GGA-PBE run on hcp Hf (space group P63/mmc) finished: N(E) within ~0.2 eV of EF = 0.797 states/eV per atom, Drude plasma energy ħω_p averaged over directions = 4.177 eV, intraband plasma frequency ωp (E ∥ ab) = 4.108 eV, intraband plasma frequency ωp (E ∥ c) = 4.311 eV, orientationally averaged ρλ figure of merit = 13.72 10⁻¹⁶ Ω m², ρλ figure of merit for basal-plane transport = 15.05 10⁻¹⁶ Ω m²
GGA-PBEsol run on SrGaSnH (space group P3m1), +3% uniaxial strain along [0001] finished: bulk modulus B = 41 GPa
GGA-PBEsol run on rhombohedral BaTiO3 (space group R3m), +1.5% uniaxial strain along [0001] finished: volume = 12.8 A^3/atom; vs experimental value: unstrained BaTiO3 (R3m): volume 12.85 Å³/atom (diffraction)
r²SCAN run on AgIn₃ (space group P-3m1) finished: ΔEf = 0.04 eV/atom
PET-OMat-S (machine-learned potential) run on rock-salt YAs (space group Fm-3m), -3% biaxial strain in the (001) plane finished: total energy per atom referenced to zero strain = 29.39 meV/atom, average in-plane stress (tensile positive) = -6.829 GPa
GGA-PBE run on AlB2-type lutetium diboride finished: N(E) within ~0.2 eV of EF = 0.286 states/eV per atom, mean Fermi velocity ⟨vF⟩ = 6.845 10⁵ m/s
GGA-PBEsol run on beta-SrCN2 (space group R-3m), +0.8% biaxial strain in the (0001) plane (remark: without LO-TO splitting) finished: maximum zone-center phonon frequency (no LO-TO splitting) = 2039 cm⁻¹
GGA-PBE run on V₃CdN (space group Pm-3m) finished: N(E) within ~0.2 eV of EF = 1.419 states/eV per atom